Simulation summary

1. ordered W0.5Mo0.5Te2 [Pm, no. 6], 2D slab, 1-layer slab: DFT-LDA electron work function 4.71 eV
2. ordered W0.25Mo0.75 [Immm, no. 71], (010) surface, t_film = 4.4 Å: DFT-LDA electron work function 4.71 eV
3. ScVSn2 [Pmn21, no. 31], (100) surface, t_film = 6.4 Å: GGA-PBEsol electron work function 3.77 eV
4. VSnSe4 [P2/m, no. 10], 2D slab, 2-layer-thick film: PBE+D3(BJ) electron work function 5.43 eV
5. Li4BaN2 [I41/amd, no. 141], (110) surface, t_film = 5.5 Å: PBE+D4 electron work function 2.03 eV
6. TiWRuCu [P4mm, no. 99], (110) surface, t_film = 8.8 Å: r2SCAN meta-GGA electron work function 4.61 eV
7. FeCoSeTe [Pmm2, no. 25], 2D slab, 4-layer-thick film: rev-vdW-DF2 (remark: doubtful) electron work function 4.03 eV
8. Ga5NP3As [Imm2, no. 44], (100) surface, t_film = 5.6 Å: GGA-PBEsol electron work function 4.98 eV
9. B11 TiAg, (100) surface, t_film = 5.7 Å: GGA-PBEsol electron work function 3.72 eV
10. NaAlGe [P4/nmm], (100) surface, 6.2 Å film: GGA-PBEsol electron work function 3.72 eV
11. bcc iron [Im-3m, no. 229], (001) surface, t_film = 4.2 Å: GGA-PBE electron work function 3.77 eV; vs experiment: work function = 4.67 eV ((001) face)
12. NbMo [Cmmm, no. 65], (010) surface, t_film = 13.8 Å: GGA-PBE electron work function 4.50 eV
13. WGeSi [I4mm, no. 107], (100) surface, t_film = 6.5 Å: optB88-vdW electron work function 4.91 eV
14. NbCrGe [P-62m, no. 189], (10-10) surface, t_film = 17.4 Å: r2SCAN meta-GGA (remark: doubtful) electron work function 4.30 eV
15. LuB2, (11-20) film, about 10 Å thick, with Zr for the outermost Lu: r2SCAN meta-GGA electron work function 3.87 eV
16. Co2PdNi2 [I4mm], (110) surface, 3.5 Å film: vdW-DF-cx electron work function 4.79 eV
17. ZrTiSi4 [F222], (110) surface, 4.3 Å film: DFT-LDA (remark: doubtful) electron work function 3.91 eV
18. TiCrS4 [P2/m, no. 10], 2D slab, 1-layer slab: r2SCAN meta-GGA electron work function 6.35 eV
19. L11 NiCu [R-3m], (11-20) surface, 3.7 Å film: optB88-vdW electron work function 4.34 eV
20. PtSb2 [P-3m1], (11-20) surface, 7.9 Å film: GGA-PBE electron work function 4.56 eV
21. ZrTiSi2 [Pmn21], (100) surface, 5.6 Å film: GGA-PBEsol electron work function 3.93 eV
22. niobium carbide [P63/mmc, no. 194], (11-20) surface, t_film = 6.2 Å: GGA-PBE electron work function 3.98 eV; vs experiment: NbC (Fm-3m): work function = 4.02 eV (298 K)
23. Ni2GeSi [P21], (100) surface, 9.2 Å film: r2SCAN meta-GGA electron work function 4.70 eV
24. arsenic triselenide, neutral arsenic vacancy (6-fold site) in a sheet, supercell of 30 atoms: r2SCAN meta-GGA (remark: doubtful) electron work function 5.29 eV